Computed values

At the AM05 level, ZrSi5N8 (Pm) shows a calculated band gap of 2.45 eV.
At the DFT (PBEsol) level, B2 NiAl (Pm-3m) shows a mean density of states in a window of roughly ±0.2 eV centred on EF of 0.410 states/eV per atom, a Fermi-surface average of vF of 7.079 10⁵ m/s, a modulus of rigidity (Hill average) of 79.48 GPa, a Hill Young's modulus EH of 206.9 GPa, a single-crystal elastic constant C11 of 225.2 GPa and a single-crystal elastic constant C12 of 148.2 GPa. Experiment gives it a shear modulus of 71.5 GPa (polycrystal, 295 K), a Young's modulus of 184 GPa (B2, 298 K), a C11 of 212 GPa and a C12 of 143.2 GPa (single crystal).
According to optB88-vdW, Ga5P2As2Sb (I-4m2) (+1.2% biaxial strain in the (001) plane) has a calculated Eg^dir of 0.371 eV.
According to DFT (PBEsol), ordered CdSe₀.₂₅Te₀.₇₅ (No. 115) has a calculated Eg^dir of 0.516 eV.
According to DFT (PBE), Cd4ZnSe4Te (R3m) (+1% uniaxial strain along [0001]) has an E_strained − E_unstrained of 0.477 meV atom⁻¹ and a σ (uniaxial, tension positive) of 0.585 GPa.
According to DFT-LDA, ordered Hf₀.₇₅Zr₀.₂₅O₂ (No. 221) has an average electron effective mass of 0.83 mₑ.
At the DFT (PBE) level, InGaP2 (Cm) shows a hole effective mass (harmonic mean over directions) of 0.178 mₑ.
At the DFT (PBEsol) level, iridium platinum nickel silicide (IrPt₃Ni₄Si₈) (No. 6) shows an average volume per atom of 13.3 Å3/atom.
At the DFT-LDA level, ordered W₀.₇₅Mo₀.₂₅S₀.₅Se₁.₅ (No. 156) (remark: doubtful: it includes the strain energy of another functional's geometry) shows a ΔHf of -0.72 eV per atom.
At the DFT (PBEsol) level, theta-Al2Cu (I4/mcm) shows an average volume per atom of 14.5 Å3/atom. Measurements on it find a volume of 14.96 Å³/atom (diffraction).
At the DFT (PBEsol) level, calcium zirconium nickel oxide (Ca₂Zr₂Ni₃O₈) (No. 139) shows an average volume per atom of 12.0 Å3/atom.
According to rev-vdW-DF2, ordered In₀.₅Ga₀.₅O (No. 160) has a mean density of states in a window of roughly ±0.2 eV centred on EF of 0.124 states/eV per atom.